First-principles data

At the GGA-PBEsol level, Hf5Ru4In [#123] shows a volume of 17.5 Å³/atom.
At the Stillinger-Weber (force field) level, Zn6TeSe5 [#5] shows a volume of 22.7 Å³/atom.
At the GGA-PBEsol level, zinc blende aluminum monophosphide [#216] shows a volume of 20.5 Å³/atom.
According to MACE-MPA-0 (machine-learned potential), LaZnGa3 [#119] has a volume of 20.2 Å³/atom.
According to PET-OMAD-S (machine-learned potential), SrBiAsS6 [#149] has a volume of 25.2 Å³/atom.
According to GGA-PBEsol, B-type yttrium(III) oxide has a volume of 13.5 Å³/atom. Experiment gives Y2O3 (Ia-3) a volume of 14.91 Å³/atom (diffraction).
At the r²SCAN level, Cu5NiAl6 [P2/m] shows a volume of 12.7 Å³/atom.
According to r2SCAN+D3(BJ), W2Mo3S10 [Cm] has a volume of 17.9 Å³/atom.
According to r²SCAN, Cs2Ga2P2O [#12] has a volume of 25.1 Å³/atom.
According to PET-OMat-S (machine-learned potential), Ag4Sn [#87] has a volume of 19.1 Å³/atom.
According to r²SCAN, Zr3Ti2Zn [#123] has a volume of 19.8 Å³/atom.
According to GGA-PBEsol, Ba4P2O [#64] has a volume of 30.6 Å³/atom.
According to rev-vdW-DF2, ScSb3Se4TeS [Pm] has a volume of 27.2 Å³/atom.
According to MS1, K2NaP [#63] has a volume of 30.9 Å³/atom.
According to SOGGA, ScPd6Sb [P4/mmm] has a volume of 15.4 Å³/atom.
According to r²SCAN, GaAl2PAs2 [#71] has a volume of 17.7 Å³/atom.